Simulation summary

| Crystal | Symmetry | Case | Functional | Remark | Volume per atom [Å3/atom] | observed |
|---|---|---|---|---|---|---|
| NiIn2SnO6 | P-6m2 | +3.6% biaxial strain in the (0001) plane | PET-OMat-S (machine-learned potential) | - | 14 | - |
| Sr2AlTaO6 | P4/mmm | +0.5% biaxial strain in the (001) plane | r2SCAN | - | 12 | - |
| Sc3AlN4 | R-3m | -2.4% uniaxial strain along [0001] | PBEsol | - | 10 | - |
| Au3PdCu4Sn4 | Amm2 | - | PBE | - | 18 | - |
| 15R-ZnS | - | - | MACE-MPA-0 (machine-learned potential) | - | 20 | volume 19.85 Å³/atom (15-layer polytype, diffraction) |
| FePt | Pm-3m | - | WC | not the ground state | 14 | FePt (P4/mmm): volume 13.80 Å³/atom (diffraction) |
| Sr3RuFeO7 | I4mm | - | PBE+U | - | 14 | - |
| Nd2NiO4 | Fmmm | - | MACE-MPA-0 (machine-learned potential) | - | 13 | Nd2NiO4 (Cmce): volume 12.98 Å³/atom (diffraction) |
| rock-salt CaSe | Fm-3m | - | PBEsol | - | 25 | - |
| ordered PbS0.5Se0.5 | P2/m | +1% biaxial strain in the (010) plane | PET-MAD-S 1.6 (machine-learned potential) | - | 28 | - |
| TiW4 | Fmmm | +0.8% biaxial strain in the (001) plane | PET-OMat-S (machine-learned potential) | - | 16 | - |
| SiC | Amm2 | +2% biaxial strain in the (001) plane | Tersoff (force field) | - | 11 | unstrained SiC (24-layer polytype, R3m): volume 10.37 Å³/atom (diffraction) |